Computed values

At the DFT-r2SCAN level, tetragonal AgGaS2 (-1.5% biaxial strain in the (001) plane) shows a cell volume per atom of 21.3 A^3/atom. Experiment gives unstrained AgGaS2 (I-42d) a volume of 21.30 Å³/atom (diffraction).
According to N12, monoclinic PbO2 in C2/m (at 12 GPa) has an electronic DOS in a window of about ±0.2 eV centered on the Fermi energy of 0.203 states/eV per atom.
At the r2SCANh+SOC level, monoclinic MgCrO4 in P21/c shows a calculated E_g of 4.04 eV.
According to MS2, hexagonal Pd6InSb in P-6m2 has a calculated E_g of 0.00 eV.
According to DFT-HSE06, cubic Hf3TiRh4P4 in P-43m has a cell volume per atom of 16.8 A^3/atom.
At the PET-OMat-S (machine-learned potential) level, hexagonal Hf2ZnC in P63/mmc shows a bulk modulus K of 121 GPa.
According to DFT-PBEsol, monoclinic CuNiO2 in C2/m (remark: without LO-TO splitting) has a highest-frequency Γ mode without LO–TO splitting of 440 cm^-1.
At the DFT-HSE06 level, orthorhombic In3GaAlAs5 in Imm2 shows a calculated E_g of 0.88 eV.